First-principles data

compound; space group; case; experiment; functional; result
Rh4Ni; Immm; -; -; mBEEF; density of states within about 0.2 eV of the Fermi level 1.383 states/eV per atom
PtZn2Si; P6_3/mmc; same cell size and shape as PtZn2Al; -; hybrid DFT (HSE06); density of states within about 0.2 eV of the Fermi level 0.160 states/eV per atom
Ta4ZnC2S; P-6m2; -; -; r2SCAN+SOC; density of states within about 0.2 eV of the Fermi level 0.429 states/eV per atom
TiMoC; P31m; -; -; WC; density of states within about 0.2 eV of the Fermi level 0.650 states/eV per atom
CaScLi2Ga2; P-3m1; +3% (0001) biaxial strain; -; DFT (r2SCAN); "density of states within about 0.2 eV of the Fermi level 0.582 states/eV per atom; energy relative to the unstrained cell 13.12 meV/atom; mean in-plane stress, positive in tension 3.084 GPa"
Ta2Ti2GeSi; P4mm; -; -; vdW-DF-cx; density of states within about 0.2 eV of the Fermi level 0.581 states/eV per atom
β-MoGe2; I4/mmm; +0.8% uniaxial strain along [001]; -; r2SCAN+D3(BJ); "density of states within about 0.2 eV of the Fermi level 0.166 states/eV per atom; mean Fermi velocity 4.271 10⁵ m/s; energy relative to the unstrained cell 1.072 meV/atom; uniaxial stress, positive in tension 2.796 GPa"
TaTiSi2As2; P4mm; -; -; hybrid DFT (HSE06); density of states within about 0.2 eV of the Fermi level 0.230 states/eV per atom
Pt2AgZn; P4/mmm; under 6 GPa; -; vdW-DF2; density of states within about 0.2 eV of the Fermi level 0.347 states/eV per atom
SrScIn; P4/nmm; -; -; vdW-DF-cx; density of states within about 0.2 eV of the Fermi level 0.586 states/eV per atom
Pt5Au; P4/mmm; -; -; DFT-PBEsol; "density of states within about 0.2 eV of the Fermi level 1.441 states/eV per atom; Drude plasma energy (mean over directions) 6.383 eV; Drude plasma energy (in the basal plane) 6.772 eV; Drude plasma energy (along c) 5.521 eV; resistivity times mean free path, ρλ (mean over directions) 5.596 10⁻¹⁶ Ω m²; resistivity times mean free path, ρλ (in the basal plane) 4.815 10⁻¹⁶ Ω m²"
WNb2Mo3; Cmmm; -; -; mBEEF; density of states within about 0.2 eV of the Fermi level 0.499 states/eV per atom
Sc3Pd2Ag; P4/mmm; -; -; DFT-PBEsol; density of states within about 0.2 eV of the Fermi level 0.755 states/eV per atom
Mo5Ru3; Cmmm; -; -; optB88-vdW; density of states within about 0.2 eV of the Fermi level 1.068 states/eV per atom
CdSb2; P-3m1; -; -; MS2; "density of states within about 0.2 eV of the Fermi level 0.408 states/eV per atom; mean Fermi velocity 9.040 10⁵ m/s"
BaAgIn2Ge; Imm2; same cell size and shape as BaMgIn2Ge; -; DFT (r2SCAN); "density of states within about 0.2 eV of the Fermi level 0.299 states/eV per atom; Drude plasma energy (mean over directions) 3.735 eV; resistivity times mean free path, ρλ (mean over directions) 26.19 10⁻¹⁶ Ω m²"
MgScPtCu; F-43m; -; -; hybrid DFT (HSE06); "density of states within about 0.2 eV of the Fermi level 0.465 states/eV per atom; mean Fermi velocity 7.537 10⁵ m/s"
Fe3Ge; Pm-3m; -1.6% (001) biaxial strain; unstrained Fe3Ge (Pm-3m): ordered moment = 2.2 μB (for Fe, magnetization and Mossbauer spectroscopy); hybrid DFT (HSE06); "density of states within about 0.2 eV of the Fermi level 0.341 states/eV per atom; spin polarisation near the Fermi level -29.30 %; largest spin moment on one atom 3.030 μB; energy relative to the unstrained cell 1.093 meV/atom; mean in-plane stress, positive in tension -1.098 GPa"
YNiCuSi2; I-4m2; -; -; r2SCAN+rVV10; density of states within about 0.2 eV of the Fermi level 0.365 states/eV per atom
ZrMo2AlN4; P3m1; on the lattice of WMo2AlN4; -; DFT (r2SCAN); density of states within about 0.2 eV of the Fermi level 0.464 states/eV per atom
Ti2SiO; R3m; -; -; hybrid DFT (HSE06); "density of states within about 0.2 eV of the Fermi level 0.419 states/eV per atom; mean Fermi velocity 3.486 10⁵ m/s"
BaCuNiGa; R3m; same cell size and shape as BaIrNiGa; -; hybrid DFT (HSE06); "density of states within about 0.2 eV of the Fermi level 0.578 states/eV per atom; mean Fermi velocity 4.946 10⁵ m/s"
MgCu2Al3; P4/mmm; -; -; TM; density of states within about 0.2 eV of the Fermi level 0.303 states/eV per atom
BaNiBr6; R-3m; -; -; MVS; density of states within about 0.2 eV of the Fermi level 0.390 states/eV per atom
Ti2HfBi; P4/mmm; -; -; WC; "density of states within about 0.2 eV of the Fermi level 1.194 states/eV per atom; mean Fermi velocity 2.243 10⁵ m/s"
1T-SiTe2; P-3m1; +2.4% biaxial strain in the (0001) plane, other dimensions held; -; rVV10; "density of states within about 0.2 eV of the Fermi level 0.586 states/eV per atom; mean Fermi velocity 4.144 10⁵ m/s; energy relative to the unstrained cell 11.80 meV/atom; mean in-plane stress, positive in tension 2.515 GPa"
purple plague (AuAl2); Fm-3m; -0.5% biaxial strain in the (111) plane; -; DFT (r2SCAN); "density of states within about 0.2 eV of the Fermi level 0.293 states/eV per atom; mean Fermi velocity 11.20 10⁵ m/s; energy relative to the unstrained cell 0.480 meV/atom; mean in-plane stress, positive in tension -0.921 GPa"
AuAsTe4; C2/m; -; -; DFT (r2SCAN); density of states within about 0.2 eV of the Fermi level 0.485 states/eV per atom
corundum-type V2O3; R-3c; -3.6% biaxial strain in the (10-10) plane; unstrained V2O3 (R-3c): ordered moment = 1.2 μB (for V); DFT-PBEsol; "density of states within about 0.2 eV of the Fermi level 0.445 states/eV per atom; spin polarisation near the Fermi level 43.42 %; largest spin moment on one atom 0.820 μB"
TiMoSi4; C2/m; -; -; hybrid DFT (HSE06); density of states within about 0.2 eV of the Fermi level 0.249 states/eV per atom
LaRhNiGa2; I-4m2; -; -; TM; density of states within about 0.2 eV of the Fermi level 0.659 states/eV per atom
Y2HfAs3; P-3m1; -; -; DFT-PBEsol; "density of states within about 0.2 eV of the Fermi level 0.279 states/eV per atom; shear modulus (Hill average) 63.00 GPa; Young's modulus (Hill average) 155.8 GPa; elastic constant C11 177.7 GPa; elastic constant C12 48.53 GPa; elastic constant C13 69.09 GPa"